First-principles data

Task: estimate the rSCAN result for Ge2Si2TiZr (C2) (+3% (001) biaxial strain).
Answer: density of states within about 0.2 eV of the Fermi energy 0.330 states/eV per atom

Q: What does r2SCAN give for Na2ZnGe (Cmcm) (remark: doubtful: it includes the strain energy of another functional's geometry)?
A: The formation energy is -0.2 eV atom⁻¹.

Q: What does PBEsol give for GaIn2S3 (P-3m1)?
A: The mean atomic volume is 21 A^3/atom.

Q: What does PW91 give for a nanosheet of GeS2Se2Sn (remark: doubtful)?
A: The electron affinity is 5.4 eV.

In the lab, unstrained HfO4Si (amorphous) shows a band gap of 6.0 eV.
Task: estimate the optB88-vdW result for HfO4Si (I41/amd) (uniaxial [100] strain of +3.6%).
Answer: theoretical energy gap 5.0 eV

Q: What does non-SCC DFTB (tight binding) give for alpha-quartz O2Si (-1% (0001) biaxial strain)?
A: The E(ε) − E(0) is 0.606 meV per atom and the ⟨σ_∥⟩ (tension positive) is -0.789 GPa.

Q: What does SCAN give for As2GaIn3P2 (Cm) (-1.6% (010) biaxial strain)?
A: The theoretical energy gap is 0.3 eV.

Task: estimate the r2SCAN result for InN6Sc5 (P2/m).
Answer: formation energy -1.8 eV atom⁻¹

Q: What does PBEsol give for Cr3Si4V (R3) (+1.6% (0001) biaxial strain)?
A: The mean atomic volume is 12 A^3/atom.

Q: What does PBE+D3 give for GeN2OSi (Cm) (remark: doubtful)?
A: The hole effective mass m_h* harmonically averaged over directions is 2.667 m_e.

Q: What does PBE give for LaNi2Cd4 (P42/mnm)?
A: The mean atomic volume is 20 A^3/atom.

In experiments on IK (NaCl structure, Fm-3m), the electron mass is 0.398 m_e (band mass, not polaron mass).
Task: estimate the PBE result for B2 IK.
Answer: electron band mass 0.30 m_e

Task: estimate the PBE result for Hf2N5Ti3 (I4/mmm) (ε = +3.6% along [001], all other strain components zero).
Answer: theoretical energy gap 0.0 eV

Q: What does r2SCAN give for Pb4MgSe3Te2 (R3m)?
A: The hole effective mass m_h* harmonically averaged over directions is 0.181 m_e.

When unstrained FeO3V (phase not stated) is measured, the saturation moment per atom is 0.03 μB (4.2 K, at 11 kG, weak net moment, vibrating coil magnetometer).
Q: What does PBEsol give for FeO3V (R3c) (-1.5% (0001) biaxial strain) (remark: doubtful)?
A: The magnetic moment is 0.6 μB/atom.

Q: What does LDA give for Al2GeO7Si (Cm)?
A: The formation energy is -2.8 eV atom⁻¹.

Q: What does MACE-MPA-0 (machine-learned potential) give for ZrHfSi2 (Pmc21)?
A: The lowest optical phonon frequency at Γ (imaginary shown as negative) is 92.78 cm^-1.

Task: estimate the Stillinger-Weber (force field) result for Cd6S5Te (P3m1).
Answer: mean atomic volume 26 A^3/atom

Q: What does PET-OMat-S (machine-learned potential) give for Br3Ce3Ga (Pm-3m)?
A: The formation energy is -1.3 eV atom⁻¹.

Task: estimate the rigid-ion Morse (force field) result for GeO4Zr (P2/c).
Answer: lowest optical phonon frequency at Γ (imaginary shown as negative) 96.89 cm^-1

In experiments on MgO3Ti (R-3), the band gap is 3.7 eV (geikielite).
Task: estimate the r2SCAN result for geikielite (MgO3Ti) (R-3).
Answer: theoretical energy gap 4.2 eV

Task: estimate the PBE result for Hf2GeSiO8 (I-4) (-1% biaxial strain in the (100) plane) (remark: doubtful).
Answer: electron band mass 1.23 m_e

Task: estimate the HSE06+SOC result for MgZnSe2 (P3m1) (+0.5% uniaxial strain along [1-100]).
Answer: theoretical energy gap 2.5 eV

Measurements on HgTe (F-43m) find a band gap of 0 eV (a semimetal, at an unstated temperature).
Task: estimate the HSE06 result for cinnabar-type HgTe.
Answer: theoretical energy gap 0.7 eV